DFT results

Q: What does DFT (PBEsol) give for Ti₃SrPb₂O₉ (Amm2)?
A: The ΔEf is -2.7 eV per atom.

Task: estimate the MACE-MPA-0+D3(BJ) (machine-learned potential) result for Ti₂BiNaO₆ (P4mm) (remark: doubtful: it relaxed to a cell whose proportions differ from the given one's by over 8%).
Answer: minimum optical phonon frequency ω_min at the Γ point (imaginary modes negative) 63.20 cm⁻¹

Task: estimate the rev-vdW-DF2 result for InBN₂ (Amm2).
Answer: ΔEf -0.1 eV per atom

Q: What does PBE+U give for AgSbVO₄ (P4₃22)?
A: The largest atomic spin magnetic moment is 1.880 Bohr magnetons.

Experimentally, BiOI (P4/nmm) has a volume of 24.16 Å³/atom (diffraction).
Task: estimate the PET-OMat-S+D3(BJ) (machine-learned potential) result for tetragonal BiOI (P4/nmm).
Answer: cell volume per atom 24 Å^3/atom

Q: What does DFT (PBEsol) give for Al₂Ga₂SbAs₃ (R3m) (+1.5% equibiaxial strain in (112̄0))?
A: The ε⊥ (normal to the (112̄0) plane) is -0.841 %.

Q: What does DFT (PBE) give for CoRu (R3̄m) (remark: not the ground state; doubtful)?
A: The net magnetic moment μ is 0.5 μB/atom.

Q: What does PET-OMat-S (machine-learned potential) give for Ga4InN5 (R-3m)?
A: The cell volume per atom is 10 Å^3/atom.

Task: estimate the WC result for SnSi4C5 (R3m) (+3% biaxial strain in the (0001) plane).
Answer: calculated electronic band gap 1.0 eV

Task: estimate the DFT (PBEsol) result for Hf₂PbSrS₆ (Amm2).
Answer: cell volume per atom 23 Å^3/atom

Task: estimate the DFT (PBEsol) result for RhLiRb₂Cl₆ (P3̄m1).
Answer: calculated minimum direct band gap 1.692 eV

Task: estimate the MACE-MPA-0 (machine-learned potential) result for SiGe7 (P-43m) (-1% biaxial strain in the (110) plane).
Answer: energy relative to the unstrained structure 2.270 meV/atom and average in-plane normal stress (+ tensile, − compressive) -1.616 GPa

Task: estimate the DFT (PBE) result for Mn₂PI (Cm) (-3% axial strain in the [100] direction) (remark: doubtful).
Answer: effective mass of electrons 0.58 m₀

Task: estimate the PET-OMAD-S (machine-learned potential) result for CuO (P4₂/mmc) (-0.75% equibiaxial strain in (001)).
Answer: minimum optical phonon frequency ω_min at the Γ point (imaginary modes negative) 162.0 cm⁻¹

Task: estimate the DFT-LDA result for PtWS₄ (P6̄m2).
Answer: calculated electronic band gap 0.0 eV

Task: estimate the SCAN result for SbAgSn2Al2 (P-6m2) (remark: doubtful: it includes the strain energy of another functional's geometry).
Answer: ΔEf 0.3 eV per atom

Q: What does SevenNet-l3i5 (machine-learned potential) give for BaPbTiSnO6 (Ama2)?
A: The polycrystalline shear wave velocity is 2.204 km s⁻¹ and the θD from elastic constants is 290.8 K.

Q: What does DFT (PBEsol) give for Zr₃Si₃N₈ (C2)?
A: The crystal density is 4.740 g/cm3, the average nearest-neighbor distance is 1.801 Å, the unit-cell parameter a is 9.277 Å, the unit-cell parameter b is 7.360 Å, the cell length c is 6.654 Å and the cell angle beta (conventional cell) is 133.5 degrees.

Task: estimate the MACE-MPA-0 (machine-learned potential) result for HfAl₄GeSi₂O₁₄ (Cm).
Answer: cell volume per atom 11 Å^3/atom

Q: What does PBE+D3(BJ) give for As₂S₃ (P1̄)?
A: The distance from S to its farthest first-shell neighbor is 2.304 Å.

Q: What does r2SCAN meta-GGA give for CrO (P4₂/mmc) (+1.6% equibiaxial strain in (001))?
A: The net magnetic moment μ is 0.0 μB/atom.

Task: estimate the DFT (PBEsol) result for Pt2Ni2GeSi3 (Pm) (-1.6% biaxial strain in the (100) plane).
Answer: cell volume per atom 14 Å^3/atom

Task: estimate the DFT (PBEsol) result for Pb₂CGe (P4̄m2).
Answer: density of electronic states g(E) within roughly 0.2 eV on either side of the Fermi level 0.317 states/eV per atom, C11 63.06 GPa, C12 63.69 GPa, C13 49.54 GPa, C33 65.29 GPa and C44 23.14 GPa

Task: estimate the DFT (PBE) result for a sheet of Mn2VSbTe5 (+2% biaxial strain in its plane).
Answer: density of electronic states g(E) within roughly 0.2 eV on either side of the Fermi level 0.521 states/eV per atom, DOS spin polarization near EF 53.20 % and largest atomic spin magnetic moment 4.119 Bohr magnetons

Task: estimate the DFT (PBEsol) result for SnVS₄ (Cmmm) (pressurized to 1 GPa).
Answer: density of electronic states g(E) within roughly 0.2 eV on either side of the Fermi level 0.382 states/eV per atom, DOS spin polarization near EF 62.76 % and largest atomic spin magnetic moment 1.092 Bohr magnetons

In the lab, WO2 (P21/c) shows a formation enthalpy of -570 kJ/mol (298 K).
Q: What does DFT (PBE) give for rutile WO2 (P42/mnm)?
A: The ΔEf is -1.8 eV per atom.

Experiment gives ZrO2 (P42/nmc) a band gap of 5.8 eV (tetragonal).
Q: What does HSE06@PBE give for tetragonal ZrO₂?
A: The calculated electronic band gap is 6.1 eV.

Task: estimate the DFT (PBE) result for ZnGdPO (R3̄m).
Answer: net magnetic moment μ 1.7 μB/atom

Task: estimate the LAK result for ordered Sn₀.₁₂₅Si₀.₈₇₅ (Amm2) (-1% equibiaxial strain in (001)).
Answer: cell volume per atom 22 Å^3/atom

When HfN (Fm-3m) is measured, the volume is 11.53 Å³/atom (diffraction).
Q: What does DFT (PBE) give for rock-salt HfN (Fm-3m)?
A: The cell volume per atom is 12 Å^3/atom.

Task: estimate the DFT (PBEsol) result for monoclinic Nb₆C₅ (+2.4% (001) biaxial strain, out-of-plane dimension fixed).
Answer: density of electronic states g(E) within roughly 0.4 eV on either side of the Fermi level 0.360 states/eV per atom and average in-plane normal stress (+ tensile, − compressive) 12.96 GPa

Q: What does DFT (PBE) give for GaInO₃ (Cm) (under uniaxial strain of -3.6% in the [010] direction, other dimensions fixed)?
A: The effective mass of electrons is 0.19 m₀.